Simulation summary

tetragonal CoW5Nb4 (P4/mmm) | PET-OMat-S (machine-learned potential) | G_Hill: 63.08 GPa | E_Hill: 173.5 GPa | elastic stiffness constant C11: 332.3 GPa | elastic stiffness constant C12: 198.8 GPa | elastic stiffness constant C13: 172.4 GPa | elastic stiffness constant C33: 338.2 GPa
orthorhombic Ni2Co3IrRu2 (Pmmm), (001)-plane biaxial strain: +1.5% | r2SCAN+rVV10 | total magnetic moment per atom: 1.14 μ_B/atom
orthorhombic V2ZrN (Cmmm), under 15 GPa | WC | electronic density of states near the Fermi level (within about 0.2 eV): 0.920 states/eV per atom | average electron speed at the Fermi level: 2.284 10⁵ m/s
tetragonal Fe3WSi2 (P4/mmm) | SCAN+rVV10 | atomic volume: 10.9 Å3/atom
monoclinic AlIn5P6 (Pm), (010)-plane biaxial strain: +2.25% | HSE | lattice constant a: 7.294 Å | length of lattice vector b: 4.063 Å | c lattice constant: 10.32 Å | volumetric mass density: 4.274 g cm⁻³ | average nearest-neighbor distance: 2.513 Å | min. In–1NN distance: 2.545 Å
hexagonal AuW4GeC2 (P-6m2), lattice fixed to that of Cr4AuGeC2 | rMS-RPBEl | electronic density of states near the Fermi level (within about 0.2 eV): 0.552 states/eV per atom
tetragonal mercurous iodide (I4/mmm), (001)-plane biaxial strain: -2% | r2SCAN+D3(BJ) | atomic volume: 34.6 Å3/atom; vs experimental value: unstrained HgI (I4/mmm): volume 35.39 Å³/atom (diffraction)
tetragonal Al3Ni4MgCa2 (P-4m2), ε_[001] = -0.8%, uniaxial | v2-sregTM (remark: doubtful) | electronic density of states near the Fermi level (within about 0.2 eV): 0.569 states/eV per atom
tetragonal Co4EuSb3 (P4/mmm) | PBEsol+U | computed electronic band gap: 0.00 eV
triclinic C5H4N2O3S2 (P-1), (001)-plane biaxial strain: -2.4% | r2SCAN+D3(BJ) | electron effective mass m*: 2.26 m0
triclinic CdAu2SiSeTe3 (P1) | HSE | computed electronic band gap: 1.19 eV
monoclinic PtPdFe2Te8 (C2/m), (001)-plane biaxial strain: +1% | PET-OMat-S (machine-learned potential) | elastic strain energy: 0.904 meV atom⁻¹ | average in-plane stress (σxx + σyy)/2 (tensile > 0): 0.570 GPa